Q: What does LDA give for Ru₂CoNiSi₈ in P2/m, monoclinic?
A: The cell volume per atom is 13.6 Å³/atom.

Q: What does PET-OMAD-S (machine-learned potential) give for Ge₂Si in P3m1, trigonal (+2% strain along [112̄0], no Poisson relaxation)?
A: The elastic strain energy is 3.427 meV/atom and the uniaxial stress (tension positive) is 2.533 GPa.

Task: estimate the GFN1-xTB (tight binding) result for wurtzite gallium phosphide (+1% strain applied along the [112̄0] axis) (remark: without LO-TO splitting).
Answer: highest phonon wavenumber at q = 0 (without LO–TO splitting) 313 cm-1
When unstrained GaP (zinc blende, F-43m) is measured, the highest zone-centre phonon is 367 cm⁻¹ (Raman spectroscopy).

Task: estimate the HSE06@PBE result for YLuO₃ in P3m1, trigonal (+2.4% strain along [0001], no Poisson relaxation).
Answer: theoretical minimum direct band gap 6.070 eV

Q: What does SCAN give for Pb₃Ge₅ in P3m1, trigonal?
A: The theoretical electronic band gap is 0.00 eV.

Task: estimate the PET-OMat-S (machine-learned potential) result for InGaAl₂Se₆ in R3, rhombohedral (applied [0001]–[11̄00] shear of +1.12%).
Answer: elastic strain energy 0.146 meV/atom and τ_shear 0.198 GPa

Task: estimate the LDA result for In3Ga2P3As2 in Imm2 (+1.5% biaxial strain in the (010) plane, other dimensions held) (remark: doubtful: the gap is so narrow that the bands may be inverted).
Answer: hole conductivity effective mass (directional harmonic mean) 0.060 m0

Q: What does vdW-DF-C09 give for NaLiNb2O6 in R3?
A: The theoretical minimum direct band gap is 3.079 eV.

Q: What does PBEsol give for HfTi₃Si₄ in Pmmm, orthorhombic ((010) in-plane biaxial strain of +1%)?
A: The D(E) averaged from about 0.2 eV below to about 0.2 eV above EF is 0.543 states/eV per atom and the mean biaxial stress (tension positive) is 1.891 GPa.

Task: estimate the PBE result for Bi₂Ga₂Al₂Se₉ in Pbam, orthorhombic.
Answer: hole conductivity effective mass (directional harmonic mean) 1.636 m0

Task: estimate the PBE result for Sr₂Mn₃Ge₅ in Ibam, orthorhombic.
Answer: largest on-site spin moment 3.230 μB

Task: estimate the PBE result for ErAl₂ (erbium dialuminide) in Fd3̄m, cubic (remark: doubtful).
Answer: D(E) averaged from about 0.2 eV below to about 0.2 eV above EF 1.943 states/eV per atom and spin polarisation in the vicinity of the Fermi level -70.68 %

Task: estimate the SevenNet-l3i5 (machine-learned potential) result for BaSrNb₂O₆ in P4/mmm, tetragonal.
Answer: cell volume per atom 14.0 Å³/atom

Task: estimate the r²SCAN result for a sheet of ZrS2.
Answer: electron affinity χ 5.23 eV

Task: estimate the PBEsol result for an ultrathin sheet of ZnSc₂Se₄.
Answer: theoretical minimum direct band gap 1.085 eV

Task: estimate the PBEsol result for Fe3Si in Fm-3m.
Answer: unit-cell parameter a 5.532 Å, theoretical density 7.676 g cm⁻³ and mean nearest-neighbour distance 2.395 Å
Measurements on Fe3Si (Fm-3m) find a = 5.653 Å (D0_3) and a density of 7.25 g/cm³ (D0_3, from lattice parameters).